Simulation summary

Task: estimate the MACE-MPA-0 (machine-learned potential) result for ordered ScGa0.5Al0.5O3 (space group R3, #146) ([0001], [1-100] shear strain component = +0.75%).
Answer: energy relative to the unstrained cell 0.160 meV/atom and shear stress 0.643 GPa

Q: What does LDA give for BaMg2Bi2 (space group P-3m1, #164)?
A: The lattice constant a is 4.812 Å, the lattice constant c is 8.105 Å, the density is 6.169 g/cm³, the mean distance to the nearest neighbour is 3.042 Å, the shortest distance from Bi to its first shell of neighbours is 2.928 Å and the longest distance from Bi to its first shell of neighbours is 2.930 Å.
Experimentally, it has a = 4.86, c = 8.22 Å (diffraction) and a density of 5.95 g/cm³ (Al2CaSi2 type, X-ray density).

Task: estimate the revPBE result for V3WC4 (space group Pm-3m, #221).
Answer: calculated band gap 0.00 eV

Q: What does PBEsol give for ordered Hf0.5Ti0.5O2 (space group P4/mmm, #123) (lattice fixed to that of HfZrO4)?
A: The lowest optical phonon at the zone centre (negative if imaginary) is -322.3 cm⁻¹.

Task: estimate the PBE+D3(BJ) result for ordered Sn0.5Si0.5C (space group P6_3mc, #186).
Answer: lowest optical phonon at the zone centre (negative if imaginary) 84.84 cm⁻¹

Q: What does MACE-MPA-0 (machine-learned potential) give for TiNbC2 (space group P4/mmm) (remark: without LO-TO splitting)?
A: The highest zone-center phonon frequency is 566 cm-1.

Q: What does HSE06 give for NaMnAs (space group P4/nmm, #129) (+2.4% (110) biaxial strain)?
A: The calculated band gap is 1.54 eV.

Task: estimate the r2SCAN result for YGaAlN3 (space group Cm) (Cm order with 29% unlike pairs) (remark: doubtful: it includes the strain energy of another functional's geometry).
Answer: formation energy -1.36 eV/atom